First-principles data

With DFT-PBEsol, we obtain for tetragonal TiNbCN [P4/mmm] a formation energy per atom of -1.24 eV atom⁻¹.
With HSE03, we obtain for an arsenic substitutional on oxygen (next to 1 Ti) in tetragonal Ba2ZrTiO6 [P4mm] (site fraction 1/24) a calculated largest gap near EF of 1.293 eV, a calculated ε(lowest unoccupied) − ε(highest occupied) of 0.000 eV, a net spin magnetic moment per cell of 1 μ_B and a highest spin magnetic moment among all atomic sites of 0.336 μ_B. As measured, undoped Ba2ZrTiO6 (alloy, Pm-3m) has a band gap of 3.3 eV (diffuse reflectance).
With DFT (LDA), we obtain for an arsenic substitutional on tin (next to 2 Ge and 2 Sn) in orthorhombic Sn2GeSi [Pmm2] (doped with 25% arsenic and biaxially strained by +0.5% in the (001) plane (tetragonal {001})) a D(E) averaged from about 0.4 eV below to about 0.4 eV above EF of 0.330 states/eV per atom.
Calculations on the (010) facet of monoclinic SiO2 [Cc] (d_slab = 13.2 Å) with RPBE (remark: doubtful: it includes the strain energy of another functional's geometry) yield a specific surface energy of 1.63 J/m². Experimentally, SiO2 (phase not stated) has a mean surface energy of 0.3 J/m².
Calculations on a neutral missing molybdenum atom (site 1 of 2) in trigonal WMoN2 [P3m1] (32-atom supercell, referenced to the pure elements) with revTPSS (remark: doubtful: it includes the strain energy of another functional's geometry) yield a formation energy E_f of 0.97 eV.
Calculations on monoclinic HfZrTa2Nb2N6 [Cm] with MACE-MPA-0 (machine-learned potential) yield a bulk modulus of 317 GPa.
With DFT-r2SCAN, we obtain for monoclinic TiCrV2O8 [C2/m] a highest spin magnetic moment among all atomic sites of 2.870 μ_B.
With r2SCAN+SOC, we obtain for a neutral Hf vacancy (next to 3 Ge and 4 Si) in HfTiSiGe [P1] (32-atom cell) a D(E) averaged from about 0.4 eV below to about 0.4 eV above EF of 0.421 states/eV per atom.
With DFT-HSE06, we obtain for a neutral aluminum antisite on the antimony site (site 2 of 2) in monoclinic Al2Ga2AsPSb2 [Pm] (supercell of 32 atoms) a highest spin magnetic moment among all atomic sites of 0.001 μ_B.
With DFT-PBE, we obtain for the (101) surface of tetragonal BaNi2As2 [I4/mmm] (3.8 Å film) (remark: doubtful: it includes the strain energy of another functional's geometry) a specific surface energy of 0.61 J/m².
Calculations on a neutral missing copper atom (site 2 of 2) in monoclinic Cu2InAlO4 [P2/m] (supercell of 32 atoms) with PW91 yield a calculated largest gap near EF of 1.539 eV and a calculated ε(lowest unoccupied) − ε(highest occupied) of 0.000 eV.
With WC, we obtain for the (11-20) facet of rhombohedral SnSiGe2 [R3m] (slab thickness 4.1 Å, H-passivated) an electron affinity χ of 2.96 eV.
With DFT-PBE, we obtain for the (001) facet of tetragonal FeNi2 [I4/mmm] (d_slab = 15.9 Å) a specific surface energy of 2.11 J/m².
With RPBE, we obtain for the (11-20) facet of rhombohedral CaPbTe2 [R-3m] (d_slab = 6.8 Å) (remark: doubtful: it includes the strain energy of another functional's geometry) a specific surface energy of 0.46 J/m².
With DFT-PBEsol, we obtain for trigonal YAlN2 [P3m1] a formation energy per atom of -1.31 eV atom⁻¹.
With DFT-r2SCAN, we obtain for rhombohedral Ga2C3N6 [R-3c] an average ε∞ of 4.224 and a long-wavelength refractive index n∞ averaged over polarisation directions of 2.055.